Simulation summary

r²SCAN gives CsHgCoH6 (P312) (at 3 GPa) a calculated band gap of 2.1 eV.

r²SCAN+D3(BJ) gives WTiS<sub>2</sub>Se<sub>2</sub> (P-6m2, hexagonal) (-2.4% biaxial strain in the (0001) plane) a calculated band gap of 0.0 eV.

HSEsol gives HfTiSe<sub>4</sub> (P-1, triclinic) (remark: doubtful: the cells may differ in a second way, such as a distortion that only some of them made, so their differences needn't come from the stated change) a calculated band gap of 0.4 eV.

GW (G0W0 from HSE06) gives YGaN<sub>2</sub> (R-3m, rhombohedral) a calculated band gap of 2.4 eV.

evGW0@r²SCAN gives thortveitite-type indium disilicate (at 10 GPa) a calculated band gap of 6.0 eV.

HSE predicts that MnN<sub>2</sub>Se<sub>2</sub> (P-3m1, trigonal) (-3% biaxial strain in the (0001) plane) has a calculated band gap of 0.0 eV.

r²SCAN gives ScMnPb (P4/nmm, tetragonal) (on the lattice of ScMnGe) a calculated band gap of 0.0 eV.

LDA predicts that SrCuO<sub>2</sub> (P4/mmm, tetragonal) (on the lattice of SrAgO2) has a calculated band gap of 0.0 eV. Experimentally, SrCuO2 (Cmcm) has an optical gap of 1.42 eV (roughly, for light polarised along the Cu–O chains, at 300 K, by optical absorption and photoreflectance, on a single crystal).

HSE06+D3(BJ) gives TeSeO<sub>4</sub> (P-1, triclinic) a calculated band gap of 3.8 eV.

r²SCAN+D3(BJ) gives C<sub>7</sub>H<sub>8</sub>S (P2<sub>1</sub>, monoclinic) (at 2 GPa) a calculated band gap of 3.6 eV.

HSE06+D3(BJ) predicts that TeO<sub>2</sub>H<sub>2</sub> (P4/mmm, tetragonal) has a calculated band gap of 0.0 eV.

r²SCAN gives pyrite-type GeN<sub>2</sub> (+1% biaxial strain in the (001) plane, other dimensions held) a calculated band gap of 2.7 eV.

r²SCAN predicts that ZnZrF<sub>6</sub> (zinc hexafluorozirconate) (P-31c, trigonal) has a calculated band gap of 6.5 eV.

HSE06+D3(BJ) predicts that Sc<sub>2</sub>AlInSe<sub>6</sub> (Cm, monoclinic) has a calculated band gap of 1.4 eV.

evGW@r²SCAN gives Ca<sub>3</sub>SiO (Imma, orthorhombic) (-1% uniaxial strain along [100]) a calculated band gap of 0.9 eV. In experiments on unstrained Ca3SiO (Imma), the band gap is 0.87 eV (powder, diffuse reflectance).

HSE gives rutile tantalum dioxide (-3.6% biaxial strain in the (110) plane) a calculated band gap of 0.0 eV. In the lab, TaO2 (P42/mnm) shows a band gap of 0.3 eV (film, spectroscopic ellipsometry).

LDA gives Ti8CoIr (P21/m) a calculated band gap of 0.0 eV.

HSE06+D3(BJ) gives SnTe<sub>2</sub> (tin ditelluride) (P6<sub>3</sub>mc, hexagonal) (-1.5% uniaxial strain along [0001]) a calculated band gap of 0.0 eV.

HSE gives Zr<sub>4</sub>SnC<sub>2</sub>Sb (P-6m2, hexagonal) (at 9 GPa) a calculated band gap of 0.0 eV.

r²SCAN-L predicts that VSn<sub>2</sub>TaTe<sub>7</sub>Se (Pm, monoclinic) (at 8 GPa) has a calculated band gap of 0.0 eV.

M05-2X predicts that TlF (P63/mmc) has a calculated band gap of 6.1 eV.

HSE gives InAl3SbAs3 (P3m1) (-1% biaxial strain in the (0001) plane) a calculated band gap of 1.2 eV.

GGA-PBEsol gives NbCo<sub>8</sub> (I4/mmm, tetragonal) (on the lattice of NbRu8) a calculated band gap of 0.0 eV.

r²SCAN predicts that BaHgGe (P6<sub>3</sub>/mmc, hexagonal) has a calculated band gap of 0.0 eV.

HSE predicts that Pb<sub>3</sub>O<sub>4</sub> (lead tetroxide) (Pbam, orthorhombic) (at 9 GPa) has a calculated band gap of 1.7 eV. When Pb3O4 (red lead, P42/mbc) at ambient pressure is measured, the band gap is 2.25 eV.

r²SCAN+D3(BJ) gives TiS2 (P63/mmc) a calculated band gap of 0.0 eV. As measured, TiS2 (P-3m1) has a band gap of 0.2 eV (approximate, degenerate semiconductor).

HSE gives BaSr<sub>2</sub>CaSb<sub>2</sub>O (I4mm, tetragonal) a calculated band gap of 1.5 eV.

SOGGA gives Cu<sub>2</sub>CdGeTe<sub>4</sub> (I-42m, tetragonal) (+1.2% biaxial strain in the (001) plane) a calculated band gap of 0.0 eV.

HSE12s predicts that VPt<sub>2</sub>S<sub>6</sub> (P-3m1, trigonal) has a calculated band gap of 0.0 eV.

HSE predicts that Cs<sub>2</sub>PdS<sub>2</sub> (Cmc2<sub>1</sub>, orthorhombic) (-2.4% biaxial strain in the (100) plane) has a calculated band gap of 2.2 eV.

r²SCAN0 gives Cs<sub>3</sub>AlF<sub>6</sub> (tricesium hexafluoroaluminate) (I4/mmm, tetragonal) a calculated band gap of 8.9 eV.

HSE gives FeCo<sub>2</sub>Ni (I-4m2, tetragonal) a calculated band gap of 0.0 eV.